Calculated properties

RuBaAs (P4/nmm, tetragonal), (001) plane strained biaxially by -2% by DFT-PBEsol => volume 27.1 Å³/atom
VRu2 (Immm), +0.8% biaxial strain in the (100) plane by DFT-r2SCAN => volume 13.6 Å³/atom
Ta2RhNiCu2Al2 (P-4m2) by DFT-PBEsol => volume 13.8 Å³/atom
ferroelectric NbLiO3 by DFT-r2SCAN => volume 10.6 Å³/atom; vs experiment: volume 10.62 Å³/atom (300 K, diffraction)
Sc2AuIn (P4/mmm) by BLYP => volume 22.1 Å³/atom
Sr3SSe2 (Immm, orthorhombic) by PET-OMat-S (machine-learned potential) => volume 30.1 Å³/atom
β-AgMgSb (P4/nmm, tetragonal), (100) plane strained biaxially by +2.25% by optB88-vdW => volume 23.1 Å³/atom; vs experiment: unstrained AgMgSb (I-4c2): volume 22.27 Å³/atom (diffraction)
ZnTe (P63mc, hexagonal) by r2SCAN+D3(BJ)-ATM => volume 28.2 Å³/atom; vs experiment: ZnTe (F-43m): volume 28.22 Å³/atom (diffraction)
Al4Ga2CuLa (P4/mmm, tetragonal) by DFT-PBEsol => volume 18.2 Å³/atom
NiSi2 (Fm-3m), +3.6% biaxial strain in the (111) plane by MACE-MPA-0 (machine-learned potential) => volume 14.0 Å³/atom; vs experiment: unstrained NiSi2 (Fm-3m): volume 13.17 Å³/atom (diffraction)
Li2CdGeBr6 (R3) by DFT-r2SCAN => volume 26.2 Å³/atom
SnCl3 (C2/m, monoclinic), pressure: 8 GPa by DFT (LDA) (remark: doubtful: the cells may differ in a second way, such as a distortion that only some of them made, so their differences needn't come from the stated change) => volume 21.1 Å³/atom
ordered SrNiSi0.5Ge2.5 (Amm2, orthorhombic) by HSE12s => volume 18.5 Å³/atom
IrKCs2O6 (Fm-3m, cubic) by MACE-MPA-0+D3(BJ) (machine-learned potential) => volume 18.6 Å³/atom
Zn2Si (Fm-3m, cubic), (001) plane strained biaxially by +1% by DFT-PBEsol => volume 16.5 Å³/atom
Pt3STe3Se2 (R3) by SCAN+rVV10 => volume 21.8 Å³/atom
ordered BiSeI0.25Br0.75 (Cm, monoclinic) by PET-OMat-S+D3(BJ) (machine-learned potential) => volume 32.3 Å³/atom
SnHgAg2S3Se (Cm, monoclinic), under uniaxial strain of -2% in the [010] direction by DFT-HSE06 => volume 25.5 Å³/atom
ordered Ga0.75Al0.25 (Pm-3m, cubic) by DFT-r2SCAN => volume 17.1 Å³/atom
Sn2InPtBa (Imm2, orthorhombic), (001) plane strained biaxially by -0.8% by PET-OMAD-S (machine-learned potential) => volume 26.2 Å³/atom
GaInAlBSb3As (Pm, monoclinic) by PET-MAD-S 1.6 (machine-learned potential) => volume 25.8 Å³/atom
PdCs2F3Cl (Amm2, orthorhombic) by r2SCAN+D3(BJ)-ATM => volume 25.6 Å³/atom
Sn2CaSb (P4/mmm, tetragonal), (001) plane strained biaxially by -4.5% by MS-B86bl => volume 26.2 Å³/atom
Al2BiLaO6 (Imm2, orthorhombic) by DFT-r2SCAN => volume 11.0 Å³/atom
CuNiPtHf (Pmmm, orthorhombic) by mBEEF => volume 14.0 Å³/atom
Ga3Ag4Y2Si (Amm2, orthorhombic) by DFT-PBEsol => volume 18.7 Å³/atom
K2HfF4BrCl (Cm), at 6 GPa by BLYP => volume 19.0 Å³/atom
PtLaSiN (P4/nmm, tetragonal) by DFT-PBEsol => volume 16.4 Å³/atom
ordered NaMgSb0.5As0.5 (P4mm, tetragonal), superlattice period 1 + 1 by PET-OMat-S (machine-learned potential) => volume 25.7 Å³/atom
Cd2OSe (P3m1, trigonal), pressure: 1 GPa by DFT-r2SCAN => volume 21.6 Å³/atom
Zn2CdCaS4 (Amm2, orthorhombic), under uniaxial strain of -0.75% in the [100] direction by DFT-r2SCAN => volume 23.4 Å³/atom
2H-WSe2 by r2SCAN+rVV10 => volume 20.8 Å³/atom; vs experiment: volume 20.15 Å³/atom (diffraction)